SG4 run on Ag3VO4 (space group Imm2) finished: volume = 14 Å³ per atom; vs lab value: Ag3VO4 (C2/c): volume 14.55 Å³/atom (153 K, diffraction)
GGA-PBEsol run on TaW2MoP4 (space group Pmm2) finished: volume = 15 Å³ per atom
r²SCAN+SOC run on YZn2Al3 (space group P6/mmm) finished: volume = 18 Å³ per atom
optB88-vdW run on trirutile MgBi2O6 finished: volume = 13 Å³ per atom
r²SCAN run on B1 CdSe finished: volume = 23 Å³ per atom; vs lab value: CdSe (P63mc): volume 28.05 Å³/atom (diffraction)
HSE run on Sc3CoPd2Ag3Zn3 (space group Imm2, #44) finished: volume = 17 Å³ per atom
r²SCAN run on KSrI3 (space group Cmcm), at 8 GPa finished: volume = 32 Å³ per atom
HISS run on Au2CrO2 (space group P-3m1, #164), biaxial ε_∥ = +0.5%, (0001) plane finished: volume = 13 Å³ per atom
HISS run on Au2SnBi2 (space group P2_1/m, #11) finished: volume = 27 Å³ per atom
r²SCAN run on AuAgSb4 (space group P2/m) finished: volume = 25 Å³ per atom
LDA run on zinc-blende BN, uniaxially strained by -1.5% along [111] finished: volume = 6 Å³ per atom; vs lab value: unstrained BN (F-43m): volume 5.91 Å³/atom (diffraction)
HSE run on Ni2In3 (space group P-3m1) finished: volume = 18 Å³ per atom; vs lab value: volume 17.65 Å³/atom (diffraction)